cubic sodium fluoride [No. 225], on the lattice of AgF by PET-OMAD-S (machine-learned potential) → polycrystalline longitudinal elastic wave velocity vl 4.641 km/s, polycrystalline transverse sound velocity 2.929 km/s, θD from elastic constants 393.1 K [lab value: unstrained NaF (Fm-3m): transverse speed of sound 3.33 km/s (isotropic speed), Debye temperature 491 K; unstrained NaF (NaCl structure, Fm-3m): longitudinal speed of sound 5.663 km/s (polycrystal, derived from elastic constants and density, VRH average)]
rock salt indium mononitride [No. 225] by DFT (PBEsol) → polycrystalline longitudinal elastic wave velocity vl 6.128 km/s, polycrystalline transverse sound velocity 3.511 km/s, θD from elastic constants 500.4 K [lab value: InN (P63mc): Debye temperature 660 K (298 K)]